Calculated properties

| crystal | symmetry | system | theory | average volume per atom [Å^3/atom] | experiment |
|---|---|---|---|---|---|
| rhombohedral cadmium mercury sulfide (Cd3HgS4) | R3m | - | r2SCAN0 | 25.2 | - |
| K2CaCdBiSb | I212121 | - | PBE0 | 35.8 | - |
| cubic FeCoAl2 intermetallic | Fm-3m | - | DFT-LDA | 11.0 | - |
| trigonal zirconium vanadium bromide (ZrVBr6) | P-31m | under an applied pressure of 1.5 GPa | rVV10 | 27.8 | - |
| tetragonal SrCa2Zn3 intermetallic | P4/mmm | - | HSE | 27.1 | - |
| cubic BaNbO6SrTi | F-43m | - | GGA-PBEsol | 12.7 | - |
| tetragonal ZnAgIn intermetallic | P4/nmm | - | r²SCAN | 18.8 | - |
| YNiP2 | I-4m2 | - | DFT-LDA | 15.8 | - |
| BeZnPb2P2As2 | P1 | - | GGA-PBEsol | 23.2 | - |
| marcasite-type osmium diantimonide | - | - | DFT-LDA | 20.7 | volume 21.26 Å³/atom (diffraction) |
| Ba2Al4Si3Ge | P-4m2 | - | AM05 | 21.7 | - |
| monoclinic Ta4NiIr7 intermetallic | C2/m | +2% equibiaxial strain in (001) | r²SCAN | 15.3 | - |
| orthorhombic indium tantalate (InTaO4) | Cmmm | +1.5% equibiaxial strain in (001) | SCAN+rVV10 | 12.5 | unstrained InTaO4 (P2/c): volume 11.98 Å³/atom (diffraction) |
| Ga2PBi | I-42d | - | GGA-PBEsol | 25.1 | - |
| monoclinic magnesium tin zinc oxide (Mg3Sn2ZnO6) | Pm | - | rVV10 | 13.3 | - |
| monoclinic zirconium titanium selenide (ZrTiSe4) | P2/m | - | rVV10 | 24.2 | volume 23.13 Å³/atom (diffraction) |
| Co3Al2Ge2 | Immm | +1% biaxial strain in the (100) plane | r²SCAN | 12.8 | - |
| tetragonal ZrCo3Al2 intermetallic | P4/mmm | - | GGA-PBEsol | 12.6 | - |
| orthorhombic strontium silver aluminum germanide (SrAg2AlGe) | Imm2 | - | GGA-PBEsol | 21.1 | - |
| BaZn2AgSi | I4mm | - | SOGGA | 20.6 | - |
| tetragonal aluminum indium oxide (AlInO2) | I4mm | +2% [110] uniaxial strain | MACE-MPA-0 (machine-learned potential) | 15.7 | - |
| perovskite barium tin oxide | - | - | GGA-PBEsol | 14.0 | volume 13.87 Å³/atom (diffraction) |
| tetragonal C2Ge2La2PbSiW4 | I4mm | - | HISS | 17.3 | - |
| rhombohedral rubidium lutetium gallium bromide (Rb2LuGaBr6) | R-3 | - | HSE | 37.4 | - |